| Formula | Symmetry | Functional | Volume [Å³/atom] | observed |
|---|---|---|---|---|
| L12 PdCu3 | Pm-3m | WC | 12.4 | volume = 12.56 Å³/atom (diffraction) |